Calculated properties

According to HSE06@PBE, Mg3PbF8 [Cmmm, no. 65] has a computed smallest direct gap of 5.037 eV.
According to GGA-PBEsol, Ti4Co5Ni [P4/mmm, no. 123] ((110) biaxial strain, ε = +1%) has a lattice constant a of 2.985 Å, a lattice constant c of 13.76 Å, a density of 7.380 g/cm³, a mean distance to the nearest neighbour of 2.477 Å, a shortest distance from Co to its first shell of neighbours of 2.437 Å and a longest distance from Co to its first shell of neighbours of 2.985 Å.
At the GGA-PBEsol level, iron (Fe) [Im-3m, no. 229] shows a density of states within about 0.2 eV of the Fermi level of 0.912 states/eV per atom, a mean Fermi velocity of 4.139 10⁵ m/s, a spin polarisation near the Fermi level of 47.35 % and a largest spin moment on one atom of 2.183 μB. In the lab, it shows an ordered moment of 2.2 μB (bcc, for Fe, 0 K, neutron diffraction).
At the HSEsol level, LaYO3 [P-3m1] shows a computed band gap of 5.42 eV.
At the SevenNet-l3i5 (machine-learned potential) level, CdCuO2 [P4/mmm, no. 123] shows a lowest optical phonon at the zone centre (negative if imaginary) of -113.1 cm⁻¹.
At the GGA-PBE level, TaNbN2 [P-6, no. 174] shows an energy of formation of -1.19 eV/atom.
At the GGA-PBE level, Ta3SbO10 [Pm, no. 6] (+2.25% strain along the [010] axis, no transverse cell relaxation) (remark: doubtful) shows a hole mass (harmonic mean over directions) of 2.264 m_e.
At the GW (G0W0@PBE) level, cubic strontium titanate (under 16 GPa pressure) shows a computed smallest direct gap of 3.772 eV. Measurements on SrTiO3 (cubic perovskite, Pm-3m) at ambient pressure find a smallest direct gap of 3.75 eV.
According to GGA-PBE, MnTa2W2Cr [C2/m, no. 12] has a net moment of 0.20 μB/atom.
At the GGA-PBE level, AgFeNiAl [F-43m, no. 216] shows a volume of 13.8 Å³/atom.
At the GGA-PBE level, Hf6Co7Ga8Al8 [Fm-3m] shows a largest spin moment on one atom of 0.000 μB.
According to HSE06 hybrid DFT, Ba2ZrTiO6 [P4/mmm, no. 123] (+2.4% strain along the [110] axis, no transverse cell relaxation) has a computed smallest direct gap of 3.250 eV.
At the TPSS level, LiTa2O5 [Pnma] (remark: doubtful: it includes the strain energy of another functional's geometry) shows an energy of formation of -2.50 eV/atom.
At the PET-OMat-S+D3(BJ) (machine-learned potential) level, cubic CsO4Cl [F-43m] shows a volume of 20.9 Å³/atom. In the lab, it shows a volume of 21.01 Å³/atom (diffraction).
At the r2SCAN meta-GGA level, H2ZnSO5 [P-1] (-3.6% biaxial strain in the (100) plane) shows a computed band gap of 5.43 eV.
At the DFT-LDA level, WGeSi [Cm, no. 8] (under uniaxial strain of +3% in the [010] direction) shows a density of states within about 0.2 eV of the Fermi level of 0.164 states/eV per atom.
According to rigid-ion Morse (force field), SnSiGe2O8 [P2/m, no. 10] (remark: without LO-TO splitting) has a top optical phonon of 957 cm-1.
At the LAK level, Pd3Sn2Sb2 [Cm, no. 8] (at the lattice parameters of Ni3Sn2Sb2) shows a density of states within about 0.2 eV of the Fermi level of 0.289 states/eV per atom.
According to GGA-PBE, MgV2O6 [C2/m] (at 10 GPa) (remark: without LO-TO splitting) has a top optical phonon of 1010 cm-1. In the lab, MgV2O6 (monoclinic brannerite-type, C2/m) at ambient pressure shows a highest zone-centre phonon of 922 cm⁻¹ (powder, 300 K, Raman).
According to GGA-PBEsol, low quartz (silica) ((11-20) biaxial strain, ε = -0.75%) has a volume of 12.6 Å³/atom. When unstrained SiO2 (P3221) is measured, the volume is 12.56 Å³/atom (diffraction).
At the SevenNet-0 (machine-learned potential) level, Nb4CN3 [P-3m1, no. 164] (under uniaxial strain of +1% in the [0001] direction) shows an energy relative to the unstrained cell of 1.074 meV/atom and a uniaxial stress, positive in tension of 3.020 GPa.
At the GGA-PBEsol level, BST50 (BaSrTi2O6) [I4mm, no. 107] (shear strain of +4.5% between the [001] and [100] directions) (remark: doubtful) shows a hole mass (harmonic mean over directions) of 1.281 m_e.
At the GGA-PBEsol level, Ge2Si3 [C2/m, no. 12] ((001) biaxial strain, ε = -1%) shows a hole mass (harmonic mean over directions) of 0.167 m_e, an energy relative to the unstrained cell of 2.334 meV/atom and a mean in-plane stress, positive in tension of -1.763 GPa.
At the r2SCAN meta-GGA level, magnesium oxide (MgO) [Fm-3m, no. 225] shows a hole mass (harmonic mean over directions) of 0.892 m_e.
According to GGA-PBE, SrPdO2 [P4/mmm, no. 123] has an energy of formation of -1.59 eV/atom.
At the GGA-PBE level, Cd2HgS2Se [P3m1, no. 156] ((0001)-plane biaxial strain: +1.6%, cell clamped out of plane) shows a mean distance to the nearest neighbour of 2.631 Å, a shortest distance from Cd to its first shell of neighbours of 2.598 Å and a longest distance from Cd to its first shell of neighbours of 2.714 Å.
According to PBE+D3, HgZn3S4 [Pm, no. 6] (under 1.5 GPa pressure) has a volume of 20.8 Å³/atom.
According to PBE+D3(BJ), W2Se3Te [P-3m1, no. 164] (P-3m1-type order, 6% pairs of dissimilar atoms) has an energy of formation of -0.41 eV/atom.
According to GGA-PBEsol, In2NAs [P-4m2] has a shear modulus (Hill average) of 30.06 GPa, a Young's modulus (Hill average) of 80.59 GPa, an elastic constant C11 of 135.4 GPa, an elastic constant C12 of 59.38 GPa, an elastic constant C13 of 70.66 GPa and an elastic constant C33 of 93.70 GPa.
According to GGA-PBEsol, AuCo2BiO4 [C2/m, no. 12] ((001) biaxial strain, ε = -1%) has a lattice constant a of 13.05 Å, a lattice constant b of 2.924 Å, a lattice constant c of 4.989 Å, a density of 10.32 g/cm³, a mean distance to the nearest neighbour of 2.005 Å and a shortest distance from Bi to its first shell of neighbours of 2.322 Å.
According to GGA-PBE, Fe5Si3 [P6_3/mcm, no. 193] ((0001) biaxial strain, ε = -3.6%) has a density of states within about 0.4 eV of the Fermi level of 0.857 states/eV per atom, a spin polarisation near the Fermi level of -25.60 % and a largest spin moment on one atom of 1.558 μB. Experimentally, unstrained Fe5Si3 (Mn5Si3 type, P63/mcm) has an ordered moment of 1.55 μB (for Fe, other of two inequivalent Fe sites).
According to HSE06 hybrid DFT, In2AlN3 [Cmc21] (-1.6% biaxial strain in the (100) plane) has a computed smallest direct gap of 2.009 eV.